Crystal & Space group & Case & Functional & Remark & Result & measured \\
\hline
TiCo2Al2 & I4mm & (110) surface, 7.9 Å film & GGA-PBEsol & - & mean distance to the nearest neighbour 2.400 Å; distance between the film's outermost nuclei 6.245 Å; shortest distance between two atoms 2.360 Å & - \\
Hf2SnS6 & - & neutral S vacancy (next to 1 Hf and 2 Sn) in a sheet, 27-atom cell & GGA-PBEsol & - & height between the outermost atoms 3.335 Å; mean outward shift of the defect site's first shell of neighbours 0.094 Å; largest shift of a host atom 0.501 Å & - \\
tetragonal PdCs$_2$I$_2$Br$_4$ & I4/mmm & - & PET-MAD-S 1.6 (machine-learned potential) & - & volume 36.8 Å³ per atom & volume = 36.38 Å³/atom (diffraction) \\
trigonal NbTa$_2$C$_3$ & P-3m1 & - & PET-OMAD-S (machine-learned potential) & - & volume 11.0 Å³ per atom & - \\
TiCu & P4/mmm & (110) surface, 3.7 Å film & GGA-PBEsol & doubtful: it includes the strain energy of another functional's geometry & surface energy 1.90 J/m² & - \\
orthorhombic ordered Zr$_{0.5}$Ti$_{0.5}$Si & Pmc2$_1$ & (010) slab, 10.4 Å thick layer & PET-OMat-S (machine-learned potential) & - & surface energy 2.13 J/m² & - \\
Sn2Pt2S7Se & Cm & - & r2SCAN+D3(BJ) & - & theoretical band gap 1.23 eV & - \\
beta-gallium oxide & C2/m & (001) slab, 11.4 Å thick layer & HSE06@PBE & - & ionization potential 8.18 eV & - \\
HfZr4O10 & I4/mmm & - & GGA-PBE & - & theoretical widest gap near the Fermi level 3.353 eV; theoretical gap between filled and empty levels 3.353 eV & - \\
monoclinic Ga$_3$InTe$_2$SeS & Cm & - & r2SCAN+D4 & - & mean electron mass 0.17 electron masses & - \\
tetragonal GaTh$_2$ & I4/mcm & neutral vacant Ga site, supercell of 24 atoms, under thorium-rich conditions & PET-MAD-S 1.6 (machine-learned potential) & - & defect formation energy 0.58 eV & - \\
orthorhombic MgLi & Amm2 & at a (10-10) biaxial strain of -1.5% & GGA-PBE & - & density of states within about 0.4 eV of the Fermi level 0.455 states/eV per atom & - \\